Simulation summary

HfTeS2 in P21/m, No. 11, two-dimensional (2D) nanosheet, layer count 1; optB88-vdW; calculated Eg 0.00 eV
zinc-blende ZnS in F-43m, (110) surface, 7.6 Å film; GLLB-SC; calculated Eg 4.37 eV; vs lab value: bulk ZnS (zinc blende, F-43m): band gap 3.68 eV (direct, bulk)
AlP in R-3m, (0001) surface, 6.6 Å film; HSE06; calculated Eg 2.98 eV; vs lab value: bulk AlP (phase not stated): band gap 2.5 eV (indirect, at low temperature)
Sn2SSe in Pmc21, No. 26, two-dimensional (2D) nanosheet, 3 ML; LDA; calculated Eg 0.71 eV
Al2PAs in P3m1, No. 156, (11-20) facet, 7.9 Å thick film; HSE06; calculated Eg 2.51 eV
FeO in P42/mmc, No. 131, (101) facet, 4.9 Å thick film; LDA+U (remark: not the ground state; doubtful: so small a gap may close between the k-points); calculated Eg 0.08 eV
Ga4AlP5 in Imm2, No. 44, (100) facet, 7.8 Å thick film; GGA-PBEsol; calculated Eg 1.29 eV
ScGaZnO4 in R3m, No. 160; GGA-PBEsol; calculated Eg 2.37 eV
AsI3 in R-3; PBE0; calculated Eg 3.38 eV; vs lab value: band gap 2.54 eV (single crystal, linear extrapolation to 0 K)
CrPS4, two-dimensional (2D) nanosheet; GGA-PBEsol; calculated Eg 0.64 eV
Sn4As3 in R-3m, No. 166; PBE+D3(BJ); calculated Eg 0.00 eV; vs lab value: band gap 0 eV (laitakarite type, a metal, no gap)
BaSnF4 in P4/nmm, sheet, 2 layers; HSE06@PBE; calculated Eg 4.39 eV
SnGeSeTe in P21/m, No. 11, two-dimensional (2D) nanosheet, layer count 1; rev-vdW-DF2; calculated Eg 0.82 eV
chalcopyrite LiInSe2; GGA-PBEsol; calculated Eg 1.59 eV; vs lab value: LiInSe2 (Pna21): band gap 2.83 eV (300 K, UV-vis-NIR transmission)
Al4As3P in P-43m; PBEsol+D3(BJ); calculated Eg 1.25 eV
NbWS4 in Pm, sheet, 2 layers; PBE+D3(BJ); calculated Eg 0.00 eV